DFT results

Within HSE06+D3, a two-dimensional crystal of copper tin chloride Cu$_2$SnCl$_6$ (#148) (2 layers) is found to have a calculated E$_g$^dir of 2.388 eV.
Ta$_2$Rh$_2$In intermetallic (#139) was studied in HSE, where its calculated electronic band gap equals 0.00 eV.
Y$_3$Pt$_2$Ni intermetallic (#11) was studied in r²SCAN, where its DOS within ~0.4 eV of E$_F$ equals 0.620 states/eV per atom.
CrZrTaC3 (Imm2) was studied in HSEsol, where its calculated electronic band gap equals 0.00 eV.
Within r2SCAN+rVV10, the (11-20) surface of Zr2TiNbN4 (P-6m2) (6.1 Å film) is found to have an E$_{vac}$ − E$_F$ of 3.92 eV.
the barium palladium tin antimonide Ba$_2$Pd$_4$SnSb$_3$ (#115) was studied in N12, where its DOS within ~0.4 eV of E$_F$ equals 0.542 states/eV per atom.
A nickel substitutional on ruthenium (NiRu) in MgSc$_3$Ru$_2$ intermetallic (#123) (1 in 8) was studied in AM05 (remark: doubtful: it includes the strain energy of another functional's geometry), where its ΔE$_{sub}$ equals 0.08 eV.
In substituting for Ru in RuSn2 (I4/mcm) (1 in 8) was studied in SevenNet-0 (machine-learned potential), where its ΔE$_{sub}$ equals 1.75 eV.
Within SOGGA, a neutral W vacancy (site 2 of 3) in Ta2NbW5 (Pmm2) (32-atom cell, from the pure elements) (remark: doubtful: it includes the strain energy of another functional's geometry) is found to have an E$_{form}$ of 4.30 eV.
A (1 1 0) slab of Ti$_3$Cu$_2$Al$_4$ intermetallic (#12) (11.2 Å film) was studied in HSE, where its E$_{vac}$ − E$_F$ equals 3.96 eV.
Pd substituting for Si (6-fold site) in gamma-Si3N4 (Fd-3m) (16.7% Pd) was studied in CAM-B3LYP+SOC, where its calculated largest spacing between adjacent energy levels near the Fermi level equals 5.449 eV and its calculated electronic gap between occupied and empty levels equals 5.449 eV. In the lab, undoped Si3N4 (Fd-3m) shows a band gap of 5.05 eV.
the aluminum hafnium niobium oxide AlHfNbO$_6$ (#102) was studied in MACE-MPA-0 (machine-learned potential), where its V/N equals 11.4 Å3/atom.
Ru$_2$IrCo$_2$ intermetallic (#8) was studied in r²SCAN, where its magnetization M equals 0.88 μB per atom.
Zn substituting for Al (site 2 of 6) in Al6BAs7 (R3m) (1 in 24) was studied in GGA-PBEsol (remark: doubtful), where its M$_{tot}$ per cell equals 0.472 μ_B and its largest local spin magnetic moment μ$_{spin}$ equals 0.048 μ_B.
A (1 0 1) slab of calcium tantalum germanide CaTaGe (#129) (10.8 Å film) was studied in r2SCAN+SOC, where its E$_{vac}$ − E$_F$ equals 2.39 eV.
Within r2SCAN+rVV10, ordered Al$_{0.5}$Ga$_{1.5}$Te$_5$ (#8) is found to have a ΔE$_f$ of -0.30 eV per atom.
Within HSE, a (10-10)-cut slab of Zr$_2$NiZn$_3$ intermetallic (about 9 Å thick (on the ordered crystal's own axes)) is found to have a calculated electronic band gap of 0.00 eV.
TiIn$_2$ intermetallic (#65) was studied in HSE, where its calculated electronic band gap equals 0.00 eV.
MnSe2O5 (C2/c) was studied in r²SCAN, where its V/N equals 14.1 Å3/atom. Measurements on MnSe2O5 (Pbcn) find a volume of 14.21 Å³/atom (diffraction).
Within GGA-PBEsol, a neutral Se vacancy in Fr2ZnSe2 (Ibam) (30-atom cell, from the pure elements) is found to have an E$_{form}$ of 3.25 eV.
A (0 1 0) slab of cesium lead tin telluride Cs$_2$PbSn$_2$Te$_4$ (#12) (8.8 Å film) was studied in HSE, where its mean distance to the closest neighbouring atom equals 3.022 Å, its film thickness measured between the outermost atomic centers equals 8.042 Å and its minimum interatomic distance equals 2.745 Å.
A (0 0 1) slab of CaCoGa$_4$ intermetallic (#51) (13.5 Å film) was studied in SevenNet-l3i5 (machine-learned potential), where its surface energy equals 0.49 J/m2.
La$_3$Ga$_4$ intermetallic (#71) was studied in GGA-PBEsol, where its DOS within ~0.4 eV of E$_F$ equals 0.883 states/eV per atom, its VRH shear modulus G equals 27.54 GPa, its Young's modulus (Voigt–Reuss–Hill average) equals 71.20 GPa, its Poisson's ratio (Voigt–Reuss–Hill average) equals 0.293, its v$_L$ (polycrystal) equals 3.785 km/s and its polycrystalline shear wave velocity equals 2.049 km/s.
A two-dimensional crystal of ordered MoS$_{0.5}$Te$_{1.5}$ (#31) (1 layer) was studied in mTASK, where its calculated electronic band gap equals 1.30 eV.
A gold substitutional on tin (Au$_{\mathrm{Sn}}$) in A15 V$_3$Sn (1 in 8) was studied in r2SCAN+SOC, where its DOS within ~0.4 eV of E$_F$ equals 1.205 states/eV per atom.
Within PBE0, MnIn$_2$GeO$_6$ (#146) is found to have a calculated electronic gap between occupied and empty levels of 2.512 eV and a largest local spin magnetic moment μ$_{spin}$ of 4.342 μ_B.
Within DFT-LDA, a bismuth substitutional on tellurium (BiTe) in francium zinc telluride Fr$_2$ZnTe$_2$ (#15) (1 in 12) is found to have a M$_{tot}$ per cell of 1.002 μ_B and a largest local spin magnetic moment μ$_{spin}$ of 0.426 μ_B.
Within HSE, a neutral oxygen vacancy defect (Va$_{\mathrm{O}}$) (3-fold site) in SrSiV$_2$O$_8$ (#147) (36-atom cell) is found to have a calculated electronic gap between occupied and empty levels of 2.475 eV and a M$_{tot}$ per cell of 2 μ_B.
CrPt$_3$ intermetallic (#139) was studied in HSE03, where its DOS within ~0.4 eV of E$_F$ equals 0.811 states/eV per atom and its largest local spin magnetic moment μ$_{spin}$ equals 3.421 μ_B. When CrPt3 (Pm-3m) is measured, the ordered moment is 2.88 μB (for Cr, polarized neutron diffraction).
Co$_3$Ga$_2$Al$_2$ intermetallic (#166) was studied in SevenNet-0 (machine-learned potential) (remark: without LO-TO splitting), where its highest phonon wavenumber at q = 0 (without LO–TO splitting) equals 313 cm^-1.
zinc gallium sulfide (ZnGa$_2$S$_4$) (#111) was studied in r²SCAN, where its calculated largest spacing between adjacent energy levels near the Fermi level equals 2.544 eV and its calculated electronic gap between occupied and empty levels equals 2.544 eV.
Within r²SCAN, L12 TiPd$_3$ (3 1 1) (#221) (4.7 Å film) is found to have a DOS within ~0.2 eV of E$_F$ of 0.570 states/eV per atom.